Simulation summary

PBEsol predicts that MnAl5 [P6_322, #182] has a density of states within about 0.4 eV of the Fermi level of 0.425 states/eV per atom, a shear modulus (Hill average) of 77.92 GPa, a Young's modulus (Hill average) of 192.4 GPa, an elastic constant C11 of 213.3 GPa, an elastic constant C12 of 71.46 GPa and an elastic constant C13 of 67.71 GPa.

PBEsol gives Cd on the Ag site (next to 6 Ag and 6 Co) in Co5Ag2Cu [P3m1, #156] (12.5% Cd) a density of states within about 0.4 eV of the Fermi level of 0.878 states/eV per atom, a spin polarisation near the Fermi level of -58.33 %, a net spin moment of the cell of 32.3 μB and a largest spin moment on one atom of 1.720 μB.

LDA predicts that Li on the Mg site (8-fold site) in Mg5Au3 [P6_3/mcm, #193] (1 in 20) (remark: doubtful) has a density of states within about 0.4 eV of the Fermi level of 0.312 states/eV per atom.

PBEsol predicts that Ga on the Ge site in Mg4Ir2GeSi [P-6m2, #187] (1 in 4) has a density of states within about 0.4 eV of the Fermi level of 0.324 states/eV per atom.

HSE06 predicts that Ba3Pb5 [Cmcm] has a density of states within about 0.4 eV of the Fermi level of 0.427 states/eV per atom.

HSE06 predicts that a neutral Rh antisite on the Nb site in TaNbMoRh [F-43m, #216] (32-atom cell) has a density of states within about 0.4 eV of the Fermi level of 0.571 states/eV per atom.

r2SCAN predicts that a neutral C vacancy (site 3 of 4) in ZrTa5C6 [P2/m] (24-atom cell) has a density of states within about 0.4 eV of the Fermi level of 0.317 states/eV per atom.

r2SCAN gives Fe7Pt3Ni2 [P2/m] a density of states within about 0.4 eV of the Fermi level of 0.654 states/eV per atom, a spin polarisation near the Fermi level of -57.42 % and a largest spin moment on one atom of 3.018 μB.

HSE03 predicts that Ag on the Pt site (12-fold site) in TiPt2CuAl2 [P2/m, #10] (1 in 12) has a density of states within about 0.4 eV of the Fermi level of 0.345 states/eV per atom.

optB88-vdW predicts that Sc4As3S [Cmmm, #65] has a density of states within about 0.4 eV of the Fermi level of 0.274 states/eV per atom.

r2SCAN gives Ru2PtNiSi4 [Amm2, #38] a density of states within about 0.4 eV of the Fermi level of 0.449 states/eV per atom.

LDA gives B11 TiAg [P4/nmm] a density of states within about 0.4 eV of the Fermi level of 0.603 states/eV per atom.

PBEsol+D3(BJ) gives Cd on the Mg site (site 1 of 3) in SrMg6Ga2 [P4/mmm, #123] (1 in 24) a density of states within about 0.4 eV of the Fermi level of 0.399 states/eV per atom.

HSE06 gives Zn on the Cu site in Ti2Pt2NiCuAl2 [P-4m2, #115] (1 in 4) a density of states within about 0.4 eV of the Fermi level of 0.376 states/eV per atom.

r2SCAN predicts that a neutral Ta vacancy in TaNb2N3 [Imm2] (24-atom cell) has a density of states within about 0.4 eV of the Fermi level of 0.256 states/eV per atom.

r2SCAN gives Cu2In [Cmcm, #63] a density of states within about 0.4 eV of the Fermi level of 0.264 states/eV per atom.

HSE06 predicts that AuAgBiSe3 [P21/m] has a density of states within about 0.4 eV of the Fermi level of 0.361 states/eV per atom.

r2SCAN+rVV10 gives a neutral Ti vacancy (15-fold site) in Ti3GeN [Cmcm, #63] (30-atom cell) a density of states within about 0.4 eV of the Fermi level of 0.578 states/eV per atom.

r2SCAN+rVV10 predicts that a neutral S vacancy (site 1 of 7) in TaMo3S7Te [P3m1, #156] (36-atom cell) has a density of states within about 0.4 eV of the Fermi level of 0.125 states/eV per atom.

PBEsol gives L10 CoPt [P4/mmm, #123] a density of states within about 0.4 eV of the Fermi level of 1.171 states/eV per atom, a spin polarisation near the Fermi level of -53.83 % and a largest spin moment on one atom of 1.864 μB. Experiment gives it an ordered moment of 1.7 μB (for Co, on a powder).

MVS gives a neutral Pd vacancy in Yb2Pd2In [P4/mbm] (40-atom cell) a density of states within about 0.4 eV of the Fermi level of 0.434 states/eV per atom.

PBEsol gives Mg2HfTiP4 [P-1, #2] a density of states within about 0.4 eV of the Fermi level of 0.263 states/eV per atom.

r2SCAN predicts that In substituting for Ag in BaLa3Ag4 [P4/mmm] (1 in 16) has a density of states within about 0.4 eV of the Fermi level of 0.865 states/eV per atom.

SG4 gives Hf on the Y site in MgYSc4 [P4/mmm, #123] (1 in 4) a density of states within about 0.4 eV of the Fermi level of 1.587 states/eV per atom.